First-principles data

L12 Ni3Fe (Pm-3m) by revPBE → average DOS within approximately ±0.2 eV of the Fermi level 0.758 states/eV per atom, mean Fermi speed 3.204 10⁵ m/s, spin polarisation of the electronic states near the Fermi level -60.96 %, maximum spin magnetic moment on a single atom 2.920 Bohr magnetons; vs expt.: ordered moment 2.75 μB (for Fe, neutron diffraction)
TiIrO4, (100) film, about 10 Å thick ({110} on the underlying tetragonal axes), with S for the outermost O by GGA-PBEsol → average DOS within approximately ±0.2 eV of the Fermi level 0.614 states/eV per atom
W (Im-3m), (110) surface, 6.7 Å film by SCAN → average DOS within approximately ±0.2 eV of the Fermi level 0.818 states/eV per atom
TaNb2CN2 (Imm2) by GGA-PBEsol → average DOS within approximately ±0.2 eV of the Fermi level 0.325 states/eV per atom
ordered W0.5Mo0.5(100) surface (Cmmm), 9.4 Å thin film by GGA-PBEsol → average DOS within approximately ±0.2 eV of the Fermi level 0.979 states/eV per atom
hexagonal diamond Sn (P63/mmc) by GGA-PBE (remark: doubtful) → average DOS within approximately ±0.2 eV of the Fermi level 0.042 states/eV per atom
IrRh5(100) surface (C2/m), 19.9 Å thin film by RPBE → average DOS within approximately ±0.2 eV of the Fermi level 1.433 states/eV per atom
MgAl2, thin film exposing the (0001) face, approx. thickness: 7 Å, orientation: {111} (parent cubic basis), substitution: Tl for outermost Al by rSCAN → average DOS within approximately ±0.2 eV of the Fermi level 0.396 states/eV per atom
cupric oxide(101) surface (P4_2/mmc), 5.0 Å thin film by BLYP → average DOS within approximately ±0.2 eV of the Fermi level 0.774 states/eV per atom
indium monotelluride(10-10) surface (P6_3/mmc), 15.0 Å thin film by DFT-LDA (remark: doubtful) → average DOS within approximately ±0.2 eV of the Fermi level 0.357 states/eV per atom
HfMoN2(11-20) surface (P-6m2), 5.9 Å thin film by GGA-PBEsol → average DOS within approximately ±0.2 eV of the Fermi level 0.649 states/eV per atom
ordered Mg0.5Zn0.5, thin film exposing the (100) face, approximately 8 Å in thickness, {11-20}-oriented with respect to the parent hexagonal axes by GGA-PBE → average DOS within approximately ±0.2 eV of the Fermi level 0.403 states/eV per atom
CaAl2Si2(11-20) surface (P-3m1), 6.2 Å thin film by PBEsol+D3 → average DOS within approximately ±0.2 eV of the Fermi level 0.285 states/eV per atom
copper(001) surface, 10.7 Å thin film by GGA-PBEsol (remark: doubtful) → average DOS within approximately ±0.2 eV of the Fermi level 0.333 states/eV per atom
WGeSi (I4mm), (100) surface, 4.9 Å film by GGA-PBE → average DOS within approximately ±0.2 eV of the Fermi level 0.461 states/eV per atom
TiVGeSi3(100) surface (C2), 4.2 Å thin film by GGA-PBE → average DOS within approximately ±0.2 eV of the Fermi level 0.608 states/eV per atom
ordered Zr0.5Ti0.5Si(100) surface (Pmn2_1), 7.5 Å thin film by GGA-PBEsol → average DOS within approximately ±0.2 eV of the Fermi level 0.608 states/eV per atom
ZrTiN2 (P4/mmm) by GGA-PBEsol → average DOS within approximately ±0.2 eV of the Fermi level 0.416 states/eV per atom, mean Fermi speed 7.358 10⁵ m/s
Au4Ag (R-3m) by PBE+D4 → average DOS within approximately ±0.2 eV of the Fermi level 0.285 states/eV per atom
Ni2MnGa, (100) film, about 8 Å thick ({110} on the underlying tetragonal axes) by GGA-PBEsol → average DOS within approximately ±0.2 eV of the Fermi level 0.753 states/eV per atom, spin polarisation of the electronic states near the Fermi level -8.55 %, maximum spin magnetic moment on a single atom 3.749 Bohr magnetons
Ti2MoSi6(001) surface (C222), 19.6 Å thin film by GGA-PBE → average DOS within approximately ±0.2 eV of the Fermi level 0.497 states/eV per atom
Pb2CGe (R3m), (11-20) surface, 8.2 Å film by GGA-PBEsol (remark: doubtful) → average DOS within approximately ±0.2 eV of the Fermi level 0.456 states/eV per atom
TaNbAsP (Imm2) by GGA-PBE → average DOS within approximately ±0.2 eV of the Fermi level 0.172 states/eV per atom
TiGeSi, thin film exposing the (001) face, roughly 9 angstroms thick, using the ordered phase's crystallographic axes by GGA-PBEsol → average DOS within approximately ±0.2 eV of the Fermi level 0.805 states/eV per atom
ordered W0.4Mo0.6(010) surface (Fmmm), 8.9 Å thin film by GGA-PBEsol (remark: doubtful) → average DOS within approximately ±0.2 eV of the Fermi level 0.878 states/eV per atom
ZnSnCTe (R3m) by PBE+D3 → average DOS within approximately ±0.2 eV of the Fermi level 0.118 states/eV per atom
TaNbC2 (P4/mmm) by rev-vdW-DF2 → average DOS within approximately ±0.2 eV of the Fermi level 0.328 states/eV per atom, mean Fermi speed 8.683 10⁵ m/s
Ta (Im-3m), (001) surface, 16.4 Å film by GGA-PBEsol → average DOS within approximately ±0.2 eV of the Fermi level 1.100 states/eV per atom
CoAuGeSi(100) surface (Pmn2_1), 7.1 Å thin film by GGA-PBEsol → average DOS within approximately ±0.2 eV of the Fermi level 0.502 states/eV per atom
ZrSn2(010) surface (Fddd), 9.7 Å thin film by r²SCAN → average DOS within approximately ±0.2 eV of the Fermi level 0.541 states/eV per atom
W2Co2BAs (Pmn21), (100) surface, 6.8 Å film by GGA-PBEsol → average DOS within approximately ±0.2 eV of the Fermi level 0.940 states/eV per atom
TiPdSi2(010) surface (P2_1/m), 7.0 Å thin film by PW91 → average DOS within approximately ±0.2 eV of the Fermi level 0.607 states/eV per atom